Computed values

Ca3Zn6As3BiP2 (P31m, No. 157), [11-20] axis strained uniaxially by -1.6% | PET-OMAD-S+D3(BJ) (machine-learned potential) | volume 19.6 Å³/atom
ordered Na0.5Li0.5Ta0.5Nb0.5O3 (R3, No. 146) | PET-MAD-S 1.6+D3(BJ) (machine-learned potential) | volume 11.2 Å³/atom
CeVO3 (Pm-3m, No. 221) | PBEsol | volume 11.1 Å³/atom; vs expt.: volume 11.86 Å³/atom (diffraction)
PbGePAs (R3m, No. 160) | PET-MAD-S 1.6+D3(BJ) (machine-learned potential) | volume 29.4 Å³/atom
Li4CaCdSn2 (R-3m, No. 166) | PBE | volume 20.6 Å³/atom
tetragonal BaTiO3 (P4mm, No. 99) | PBE+U (remark: doubtful) | volume 13.4 Å³/atom; vs expt.: volume 12.86 Å³/atom (diffraction)
ordered GaP0.5As0.25Sb0.25 (Cm, No. 8) | PBEsol | volume 22.7 Å³/atom
ordered Ge0.4Si0.6 (C2/m, No. 12), +1% (001) biaxial strain | r2SCAN | volume 21.4 Å³/atom